When orthorhombic NiFeB2 (Amm2, no. 38) ((001) plane strained biaxially by -1.5%, remaining dimensions unchanged) is calculated with DFT-PBEsol, the density of electronic states g(E) within roughly 0.2 eV on either side of the Fermi level is 0.452 states/eV per atom, the average v_F is 3.006 10⁵ m/s, the spin polarization P close to the Fermi level is 5.01 %, the largest local magnetic moment (spin contribution) is 0.860 Bohr magnetons and the half-trace of the in-plane stress tensor (compression negative) is -10.82 GPa.

We ran DFT-PBE on Mn8CN (Fm-3m) (remark: doubtful) and found that its density of electronic states g(E) within roughly 0.2 eV on either side of the Fermi level is 0.941 states/eV per atom, its spin polarization P close to the Fermi level is 52.17 % and its largest local magnetic moment (spin contribution) is 3.305 Bohr magnetons.

When beta′-AgZn (Pm-3m) is calculated with DFT-PBE, the density of electronic states g(E) within roughly 0.2 eV on either side of the Fermi level is 0.250 states/eV per atom, the average v_F is 13.99 10⁵ m/s, the G_Hill is 23.03 GPa, the Hill Young's modulus E_H is 63.85 GPa, the second-order elastic constant C11 is 100.2 GPa and the second-order elastic constant C12 is 90.01 GPa. Measurements on it find a C11 of 101.9 GPa (ultrasonic pulse-echo data of Matsuo 1980).

We ran DFT (LDA) on rocksalt scandium nitride (Fm-3m, no. 225) (under uniaxial strain of -2.4% in the [110] direction) and found that its density of electronic states g(E) within roughly 0.2 eV on either side of the Fermi level is 0.037 states/eV per atom, its ΔE vs. the undeformed cell is 8.577 meV per atom and its uniaxial tensile stress (negative in compression) is -10.59 GPa.

When trigonal HgGeBi2 (P3m1, no. 156) is calculated with LDA (VWN), the density of electronic states g(E) within roughly 0.2 eV on either side of the Fermi level is 0.492 states/eV per atom and the average v_F is 4.335 10⁵ m/s.

When orthorhombic ordered Zr0.5Ti0.5Si2 (Amm2, no. 38) ((001) biaxial strain, ε = +3%) is calculated with PW91, the density of electronic states g(E) within roughly 0.2 eV on either side of the Fermi level is 0.283 states/eV per atom.

We ran DFT-PBE on tetragonal Al6CuCoMo (I4mm, no. 107) and found that its density of electronic states g(E) within roughly 0.2 eV on either side of the Fermi level is 0.448 states/eV per atom.

We ran DFT (LDA) on trigonal ordered Hf0.5Zr0.5SeTe (P-3m1, no. 164) ((0001) biaxial strain, ε = +1.5%) and found that its density of electronic states g(E) within roughly 0.2 eV on either side of the Fermi level is 0.257 states/eV per atom.

When orthorhombic AlB3As4 (Imm2, no. 44) is calculated with PBE+D3(BJ) (remark: doubtful), the density of electronic states g(E) within roughly 0.2 eV on either side of the Fermi level is 0.059 states/eV per atom.

We ran DFT-PBEsol on tetragonal Al3AgGd (I4mm, no. 107) (remark: doubtful) and found that its density of electronic states g(E) within roughly 0.2 eV on either side of the Fermi level is 0.271 states/eV per atom and its spin polarization P close to the Fermi level is -20.90 %.

When trigonal BAlAsSb (P3m1, no. 156) is calculated with DFT-r2SCAN, the density of electronic states g(E) within roughly 0.2 eV on either side of the Fermi level is 0.225 states/eV per atom and the average v_F is 5.351 10⁵ m/s.

When Ge2SbGaTe5 (P3m1) (-0.8% biaxial strain in the (0001) plane) is calculated with DFT-r2SCAN, the density of electronic states g(E) within roughly 0.2 eV on either side of the Fermi level is 0.275 states/eV per atom.

We ran DFT-PBE on rhombohedral In2CO (R-3m, no. 166) and found that its density of electronic states g(E) within roughly 0.2 eV on either side of the Fermi level is 0.202 states/eV per atom and its average v_F is 4.961 10⁵ m/s.

We ran DFT-PBE on tetragonal Ge3C (P-4m2, no. 115) (sheared by +3.6% between the [100] and [001] axes) and found that its density of electronic states g(E) within roughly 0.2 eV on either side of the Fermi level is 0.114 states/eV per atom, its ΔE vs. the undeformed cell is 5.591 meV per atom and its shear stress is 2.804 GPa.

When tetragonal Al6WTi (P4/mmm, no. 123) is calculated with DFT-r2SCAN, the density of electronic states g(E) within roughly 0.2 eV on either side of the Fermi level is 0.253 states/eV per atom.

We ran DFT-PBE on trigonal V2NbTiN4 (P3m1, no. 156) ((0001) plane strained biaxially by -4.5%, remaining dimensions unchanged) and found that its density of electronic states g(E) within roughly 0.2 eV on either side of the Fermi level is 0.465 states/eV per atom, its ΔE vs. the undeformed cell is 96.65 meV per atom and its half-trace of the in-plane stress tensor (compression negative) is -34.99 GPa.

When orthorhombic AlSb (aluminum antimonide) (Pmmn, no. 59) ((100) biaxial strain, ε = +1.6%) is calculated with DFT-r2SCAN (remark: doubtful), the density of electronic states g(E) within roughly 0.2 eV on either side of the Fermi level is 0.513 states/eV per atom, the average v_F is 7.341 10⁵ m/s, the ΔE vs. the undeformed cell is 3.536 meV per atom and the half-trace of the in-plane stress tensor (compression negative) is 1.504 GPa.

When CrTaN2 (R-3m) is calculated with DFT (LDA), the density of electronic states g(E) within roughly 0.2 eV on either side of the Fermi level is 0.482 states/eV per atom, the average v_F is 5.361 10⁵ m/s, the spin polarization P close to the Fermi level is -4.66 % and the largest local magnetic moment (spin contribution) is 1.772 Bohr magnetons.

When hexagonal In2Tl (P6/mmm, no. 191) (fixed TlBi2 cell) is calculated with PBE+SOC (remark: doubtful), the density of electronic states g(E) within roughly 0.2 eV on either side of the Fermi level is 0.530 states/eV per atom and the average v_F is 8.796 10⁵ m/s.

When monoclinic Pd2GeBi (Cm, no. 8) is calculated with DFT-PBE, the density of electronic states g(E) within roughly 0.2 eV on either side of the Fermi level is 0.355 states/eV per atom.

We ran vdW-DF2 on monoclinic AgAu3Pd2 (C2/m, no. 12) ((001) biaxial strain, ε = -0.5%) and found that its density of electronic states g(E) within roughly 0.2 eV on either side of the Fermi level is 0.366 states/eV per atom, its ΔE vs. the undeformed cell is 0.611 meV per atom and its half-trace of the in-plane stress tensor (compression negative) is -0.647 GPa.

When orthorhombic PtAgW2 (Pmm2, no. 25) (fixed W2CoPt cell) is calculated with DFT-r2SCAN, the density of electronic states g(E) within roughly 0.2 eV on either side of the Fermi level is 0.419 states/eV per atom and the average v_F is 4.755 10⁵ m/s.

We ran DFT-PBEsol on orthorhombic SnInO3Br (Pmmm, no. 47) ((001) biaxial strain, ε = +2.4%) (remark: doubtful) and found that its density of electronic states g(E) within roughly 0.2 eV on either side of the Fermi level is 0.169 states/eV per atom and its ΔE vs. the undeformed cell is 15.21 meV per atom.

We ran DFT-PBEsol on orthorhombic NiCoW2 (Pmmm, no. 47) and found that its density of electronic states g(E) within roughly 0.2 eV on either side of the Fermi level is 0.706 states/eV per atom and its average v_F is 3.776 10⁵ m/s.

We ran WC on cubic MgZr (Pm-3m, no. 221) and found that its density of electronic states g(E) within roughly 0.2 eV on either side of the Fermi level is 0.610 states/eV per atom, its average v_F is 3.122 10⁵ m/s, its G_Hill is 31.74 GPa, its Hill Young's modulus E_H is 83.74 GPa, its second-order elastic constant C11 is 89.98 GPa and its second-order elastic constant C12 is 70.71 GPa.

When tetragonal ordered In0.8Ga0.2P0.2As0.8 (I4mm, no. 107) ((001) biaxial strain, ε = +0.75%) is calculated with DFT-PBE, the density of electronic states g(E) within roughly 0.2 eV on either side of the Fermi level is 0.582 states/eV per atom, the ΔE vs. the undeformed cell is 1.075 meV per atom and the half-trace of the in-plane stress tensor (compression negative) is 1.031 GPa.

When rhombohedral Cu3InO2 (R-3m, no. 166) ((0001) plane strained biaxially by +1.6%, remaining dimensions unchanged) is calculated with DFT-PBEsol, the density of electronic states g(E) within roughly 0.2 eV on either side of the Fermi level is 0.061 states/eV per atom, the ΔE vs. the undeformed cell is 2.130 meV per atom and the half-trace of the in-plane stress tensor (compression negative) is 1.672 GPa.

We ran DFT-PBE on GaC6 (P6/mmm) and found that its density of electronic states g(E) within roughly 0.2 eV on either side of the Fermi level is 0.273 states/eV per atom.

When trigonal Sn2GePb (P3m1, no. 156) is calculated with DFT-PBE, the density of electronic states g(E) within roughly 0.2 eV on either side of the Fermi level is 0.201 states/eV per atom and the average v_F is 4.061 10⁵ m/s.

We ran DFT (LDA) on hexagonal HfTa2N3 (P-6, no. 174) and found that its density of electronic states g(E) within roughly 0.2 eV on either side of the Fermi level is 0.225 states/eV per atom.

We ran DFT-r2SCAN on hcp tin (P63/mmc, no. 194) and found that its density of electronic states g(E) within roughly 0.2 eV on either side of the Fermi level is 0.517 states/eV per atom.

When trigonal FeMnTe2 (P-3m1, no. 164) ((0001) biaxial strain, ε = +0.5%) is calculated with DFT-PBE, the density of electronic states g(E) within roughly 0.2 eV on either side of the Fermi level is 0.572 states/eV per atom, the spin polarization P close to the Fermi level is 12.08 % and the largest local magnetic moment (spin contribution) is 3.327 Bohr magnetons.